Within WC, Na2YAuCl6 (sodium yttrium gold chloride) [Fm-3m] (under an applied pressure of 6 GPa) is found to have a hole eff. mass (directional harmonic avg.) of 0.631 m₀.
Within PBE+D3(BJ), AlB7N8 [P-6m2] (at 3 GPa) is found to have a hole eff. mass (directional harmonic avg.) of 1.348 m₀.
ordered InTe0.5Se0.5 [R3m] (ε_biax = -3% in the (0001) plane) was studied in PBE+D3(BJ), where its out-of-plane strain normal to (0001) equals 2.229 %.
NiS (nickel sulfide) [P4_2/m] was studied in r2SCAN, where its cell volume per atom equals 14.4 Å³/atom. Measurements on NiS (R3m) find a volume of 13.96 Å³/atom (diffraction).
Hg2Sb2Te5 [P-3m1] (P-3m1 ordering, 43% unlike pairs) was studied in LDA (remark: doubtful: it includes the strain energy of another functional's geometry), where its enthalpy of formation equals -0.08 eV/atom.
Sr2MnVO6 (strontium manganese vanadium oxide) [P4/mmm] was studied in PBEsol, where its enthalpy of formation equals -2.63 eV/atom.
LaCu2Ge2 [I4/mmm] (at 8 GPa) was studied in LDA, where its mean density of states in a window of roughly ±0.2 eV centred on E_F equals 0.265 states/eV per atom.
LiTaO3 (lithium tantalum oxide) [P4/mbm] was studied in PBE, where its ΔE relative to R3c equals 87.74 meV per atom.
Fe4Co3Pd intermetallic [P4/mmm] (lattice parameters set to Fe4Co3Ni values) was studied in revPBE, where its mean density of states in a window of roughly ±0.2 eV centred on E_F equals 0.920 states/eV per atom, its DOS spin polarization near E_F equals -69.38 % and its largest local magnetic moment (spin contribution) equals 2.801 μB.
ZrVS4 (zirconium vanadium sulfide) [P-3m1] (ε_biax = -0.5% in the (0001) plane) was studied in PBE+D3(BJ) (remark: doubtful), where its mean density of states in a window of roughly ±0.2 eV centred on E_F equals 0.275 states/eV per atom and its DOS spin polarization near E_F equals 74.09 %.
Co4Ge7Si [C2] (+0.75% uniaxial strain along [100]) was studied in LDA, where its mean density of states in a window of roughly ±0.4 eV centred on E_F equals 0.437 states/eV per atom.
Within PBEsol, Na2Be2O3 (sodium beryllium oxide) [P2_1/c] (under +1.12% shear between [001] and [010]) is found to have a lowest zone-center optical phonon frequency (negative if imaginary) of 99.78 cm⁻¹.